Computed values

indium sulfide (In2S3) (#44), under uniaxial strain of +2% in the [100] direction by SevenNet-l3i5 (machine-learned potential) -> volume 28.2 Å³ per atom; vs observed: unstrained In2S3 (R-3c): volume = 21.83 Å³/atom (diffraction)
LiAlC2O6 (R-3) by GGA-PBEsol -> bulk modulus 84 GPa
CSi (#44), (100) in-plane biaxial strain of +1.6%, no out-of-plane cell relaxation by LC-ωPBE -> calculated smallest direct gap 7.777 eV; vs observed: unstrained CSi (cubic, F-43m): smallest direct gap = 6.0 eV (300 K)
Al6As5Sb (#115) by r²SCAN -> calculated smallest direct gap 1.413 eV
Hf4CN2 (I-4m2) by GGA-PBEsol -> density of states within about 0.2 eV of the Fermi level 0.565 states/eV per atom, shear modulus (Hill average) 113.2 GPa, Young's modulus (Hill average) 291.6 GPa, elastic constant C11 370.6 GPa, elastic constant C12 207.8 GPa, elastic constant C13 116.0 GPa
ordered Ga0.75Al0.25As0.75Sb0.25 (#38) by GFN1-xTB (tight binding) (remark: without LO-TO splitting) -> highest zone-center phonon 292 cm⁻¹
NbRhSn intermetallic (#216) by PET-MAD-S 1.6+D3(BJ) (machine-learned potential) -> lowest optical phonon at the zone centre (negative if imaginary) 192.2 cm⁻¹, mean lattice thermal conductivity at 300 K 14.96 W/(m K), mean lattice thermal conductivity at 300 K with a single isotope of each element 15.25 W/(m K)
ScTiW4 (F-43m) by r²SCAN -> density of states within about 0.2 eV of the Fermi level 0.711 states/eV per atom, Drude plasma energy (mean over directions) 4.054 eV, resistivity times mean free path, ρλ (mean over directions) 15.22 10⁻¹⁶ Ω m²
Al3AsP2 (#119), biaxial ε∥ = +2%, (001) plane by r²SCAN -> volume 21.7 Å³ per atom
ScCu4Al intermetallic (#216) by r²SCAN -> volume 13.6 Å³ per atom
Mg5CdS6 (C2/m) by GW (G0W0@r²SCAN) -> calculated band gap 3.52 eV
RbKCa2As2 (P4mm) by DFT-LDA (remark: doubtful: it includes the strain energy of another functional's geometry) -> formation energy -0.88 eV per atom
RbLiTeCl6 (P312) by r²SCAN+D3(BJ) -> static dielectric constant 8.4
calcium lead tungsten oxide (CaPbWO6) (#149) by r²SCAN -> electron effective mass 0.53 electron masses
Li5Cd4 intermetallic (#164) by MACE-MPA-0 (machine-learned potential) -> shear modulus (Hill average) 16.55 GPa, Young's modulus (Hill average) 41.37 GPa, elastic constant C11 61.05 GPa, elastic constant C12 15.93 GPa, elastic constant C13 6.02 GPa, elastic constant C33 69.63 GPa
potassium thallium sulfide (KTlS) (#156) by N12 -> bulk modulus 14 GPa
ordered CdS0.25Se0.75 (#6), biaxial ε∥ = +0.8%, (001) plane by HSE -> lowest optical phonon at the zone centre (negative if imaginary) 38.53 cm⁻¹
lanthanum iron aluminum germanide (LaFeAl4Ge2) (#166) by GGA-PBEsol -> calculated band gap 0.00 eV
BaAuSn intermetallic (#194), biaxial ε∥ = +1.5%, (11-20) plane by r²SCAN (remark: without LO-TO splitting) -> highest zone-center phonon 150 cm⁻¹
SrLaAg2As2 (P-3m1) by PET-MAD-S 1.6 (machine-learned potential) (remark: without LO-TO splitting) -> highest zone-center phonon 172 cm⁻¹
Al2Ga4InP4Sb3 (#8) by PET-OMat-S+D3(BJ) (machine-learned potential) -> longitudinal speed of sound in a polycrystal 4.857 km/s, transverse speed of sound in a polycrystal 2.721 km/s, elastic Debye temperature 311.9 K
CHf2In MAX phase (#194), under 4 GPa by MS0 -> density of states within about 0.2 eV of the Fermi level 0.229 states/eV per atom
aluminum selenide (Al2Se5) (#87), biaxial ε∥ = -1%, (001) plane by GGA-PBEsol -> volume 23.2 Å³ per atom
ordered PdGe0.4Si0.6 (#123) by GGA-PBEsol (remark: without LO-TO splitting) -> highest zone-center phonon 311 cm⁻¹